Simulation summary

According to optB88-vdW, CoIr (space group P4/mmm) (remark: doubtful: the cell and its end members may not have kept one structure) has an alloy formation energy referenced to the Fm$\bar{3}$m phases of iridium and cobalt of 9.300 meV per atom.
At the PBE+D3(BJ) level, a selenium-on-bromine substitution (Se$_{\mathrm{Br}}$) (next to 6 Sb) in Sb$_{4}$As$_{3}$Br$_{3}$ (space group P$\bar{1}$) (site fraction 1/9) shows a unit-cell parameter a of 4.026 angstrom, a b-axis length of 7.251 angstrom, a lattice constant c of 9.607 angstrom, an average distance from the impurity site to the 6 nearest atoms of 3.064 angstrom and a relative change in mean atomic volume of -1.568 %.
According to MACE-MPA-0 (machine-learned potential), ilmenite NaSbO$_{3}$ has a volume per atom of 13 Å³ per atom. In experiments on NaSbO3 (R-3), the volume is 12.92 Å³/atom (diffraction).
According to DFT (PBEsol), a neutral gallium vacancy (V$_{\mathrm{Ga}}$) (site 1 of 5) in Ga$_{5}$AlP$_{6}$ (space group P3m1) (48-atom simulation cell) has a maximum atom-resolved spin moment of 0.181 μB.
According to MACE-MPA-0 (machine-learned potential), fluorite-type CoSi$_{2}$ (111) (12.4 Å thick) has a surface formation energy of 1.5 J/m².
According to DFT (PBEsol), a manganese-on-chromium substitution (Mn$_{\mathrm{Cr}}$) in MnP-type CrP (site fraction 1/16) has a ΔE$_{sub}$ of -0.1 eV.
According to revTPSS, a sheet of CdSnS2 (space group R3m) (2 layers) (remark: doubtful) has a valence band maximum below the vacuum level of 6.2 eV.
At the DFT (LDA) level, a vanadium-on-chromium substitution (6-fold site) in Cr$_{2}$F$_{5}$ (space group C2/c) (site fraction 1/8) shows a unit-cell parameter a of 7.604 angstrom, a b-axis length of 7.237 angstrom, a lattice constant c of 6.989 angstrom, an average distance from the impurity site to the 6 nearest atoms of 1.909 angstrom and a relative change in mean atomic volume of 0.473 %.
At the DFT (LDA) level, a neutral zinc vacancy (V$_{\mathrm{Zn}}$) in MgCd$_{2}$ZnO$_{4}$ (space group P3m1) (32-atom simulation cell) shows a total magnetization of the cell of 0.000 μB and a maximum atom-resolved spin moment of 0.000 μB.
According to DFT (PBE), HfTiC$_{2}$ (11$\bar{2}$0) (space group R$\bar{3}$m) (9.4 Å thick) has a density of states within about 0.2 eV of the Fermi energy of 0.343 states/eV per atom.
According to DFT (PBEsol), SrHfTaNbO$_{8}$ (space group Cm) has a volume per atom of 14 Å³ per atom.
According to DFT (r2SCAN), Si$_{3}$C$_{2}$Ge (space group P2$_{1}$) has a unit-cell parameter a of 3.291 angstrom, a b-axis length of 5.541 angstrom and a lattice constant c of 8.882 angstrom.
According to DFT (LDA), a two-dimensional structure of GeBiSbSe$_{4}$ (space group R3m) (1 layer thick) (remark: doubtful: the gap is so narrow that the bands may be crossed or inverted) has a calculated VBM–CBM gap of 0.0 eV.
At the DFT (PBE) level, a titanium-on-vanadium substitution (Ti$_{\mathrm{V}}$) in ScVSi$_{2}$S$_{2}$ (space group P4mm) (site fraction 1/4) shows a density of states within about 0.4 eV of the Fermi energy of 0.412 states/eV per atom.
According to DFT (r2SCAN), a neutral tin interstitial (Sn$_{\mathrm{i}}$) in Sn$_{2}$SO$_{3}$ (space group R$\bar{3}$m) (24-atom simulation cell) has a max. displacement of host atoms of 0.515 angstrom.
According to DFT (PBEsol), BaFe$_{2}$PAs (100) (space group I4mm) (7.7 Å thick) (remark: doubtful) has an electron work function of 3.9 eV.
According to PBE+D3(BJ), CsNa$_{3}$ (space group P4/mmm) has an E$_{f}$ of 0.1 eV atom⁻¹.
According to DFT (PBE), a neutral Si vacancy (site 1 of 2) in TaTi3Si4 (space group Pmmm) (32-atom cell) has a density of states within about 0.4 eV of the Fermi energy of 0.645 states/eV per atom.
At the DFT (PBEsol) level, CuO (101) (space group P4$_{2}$/mmc) (10.1 Å thick) shows an electron work function of 5.4 eV. In the lab, CuO (tenorite, C2/c) shows a work function of 5.3 eV.
According to DFT (PBEsol), a neutral Se vacancy (site 4 of 6) in PbSnSe2 (space group P1) (24-atom cell, from the pure elements) has a ΔE$_{f}$ of 2.2 eV.
According to DFT (r2SCAN), FeB (space group Cmcm) (remark: doubtful: it includes the strain energy of another functional's geometry) has an E$_{f}$ of -0.3 eV atom⁻¹. In experiments on FeB (Pnma), the formation enthalpy is -71.13 kJ/mol (298 K).
According to PBE+D3(BJ), WMo$_{3}$Se$_{6}$Te$_{2}$ (space group Pm) has a mean bond length at the Se site for 3-fold coordination of 2.536 angstrom.
According to PET-OMAD-S (machine-learned potential), Hf substituting for Ti in alpha-Ti (space group P63/mmc) (under +1.6% of biaxial strain in the (0001) plane, 1 in 36) has a ΔE$_{sub}$ of 0.1 eV.
At the PBE+D3 level, a lead-on-antimony substitution (Pb$_{\mathrm{Sb}}$) in SbSBr (space group Pnma) (x_Pb = 12.5%) (remark: doubtful) shows a total magnetization of the cell of 0.403 μB and a maximum atom-resolved spin moment of 0.050 μB.
At the DFT (LDA) level, Cu3Au-type MnPt$_{3}$ (111) (8.9 Å thick) shows a surface formation energy of 2.2 J/m².
At the DFT (PBE) level, Hg$_{5}$SSe$_{2}$Te$_{2}$ (11$\bar{2}$0) (space group R3m) (4.5 Å thick) shows a valence band maximum below the vacuum level of 5.3 eV.
According to BLYP, a copper-on-manganese substitution (Cu$_{\mathrm{Mn}}$) in TaMnRuAl (space group F$\bar{4}$3m) (x_Cu = 25%) (remark: doubtful) has a density of states within about 0.4 eV of the Fermi energy of 0.544 states/eV per atom.
At the PBEsol+D3(BJ) level, the (11-20) surface of CdZnSe2 (space group P3m1) (12.4 Å film) shows an electron affinity χ of 4.3 eV.
At the EAM (force field) level, Ni$_{2}$Al$_{5}$ (11$\bar{2}$0) (space group R$\bar{3}$m) (5.7 Å thick) shows a surface formation energy of 1.4 J/m².
According to PET-MAD-S 1.6 (machine-learned potential), a neutral tellurium vacancy (V$_{\mathrm{Te}}$) in PdTeSe (space group P3m1) (relative to the pure elements, supercell of 27 atoms) has a ΔE$_{f}$ of 1.4 eV.
According to DFT (PBEsol), a cadmium-on-antimony substitution (Cd$_{\mathrm{Sb}}$) in TiSb$_{2}$ (space group I4/mcm) (site fraction 1/16) has a density of states within about 0.4 eV of the Fermi energy of 0.551 states/eV per atom.
At the DFT (PBEsol) level, Fe$_{2}$RuPb (110) (space group Fm$\bar{3}$m) (8.7 Å thick) shows a magnetic moment of 1.6 Bohr magnetons per atom.